Cu2O (Pn-3m): calculated and measured properties

Lattice thermal conductivity at 300 K. Calculations give 4.17 W/(m K) with Boltzmann equation in PET-MAD, on a structure that the potential relaxed and DFT didn't, by the Boltzmann equation in a learned potential. Measurements give 0.0558 W/(cm K), or 5.58 W/(m K) (thermal conductivity, 299.6 K, 99.96% pure, large single crystal), 0.0544 W/(cm K), or 5.44 W/(m K) (thermal conductivity, 296.6 K, 99.9% pure, crystals with polycrystalline interface), 5.6 W/(m K) (thermal conductivity, single crystal, 300 K) and 5 W/(m K) (thermal conductivity, 300 K).